Computed values

PBE run on tetragonal Pb2HfRuO6 (I4mm) finished: mean density of states in a window of roughly ±0.2 eV centred on EF = 0.288 states/eV per atom, spin polarisation in the vicinity of the Fermi level = -90.00 %, highest spin magnetic moment among all atomic sites = 1.319 μ_B
PET-OMat-S (machine-learned potential) run on tetragonal Cr2Mn2C (P4/mmm) finished: lowest zone-center optical phonon frequency (negative if imaginary) = 52.05 cm-1
PBEsol run on ScGa3Al4N8 (Cm) finished: CBM effective mass = 0.26 mₑ
r2SCAN run on rhombohedral Ta4B3 (R3m) (remark: doubtful: it includes the strain energy of another functional's geometry) finished: enthalpy of formation = -0.5 eV per atom
PET-OMat-S (machine-learned potential) run on monoclinic Ga2AlN3 (Cm) finished: enthalpy of formation = -0.8 eV per atom
PET-OMat-S (machine-learned potential) run on rhombohedral Hf3NbN4 (R-3m) finished: enthalpy of formation = -1.6 eV per atom
PBE+D4 run on CdZnSeS (Pmm2) finished: theoretical Eg = 0.9 eV; vs measured: Cd0.5Zn0.5S0.5Se0.5 (wurtzite, P63mc): band gap 2.43 eV (film, 300 K, optical transmission)
r2SCAN run on monoclinic Ge3SiO8 (C2/m), -0.8% uniaxial strain along [001] finished: longest Ge–X distance (X = first-shell neighbor) = 1.910 Å, average transverse strain = 0.255 %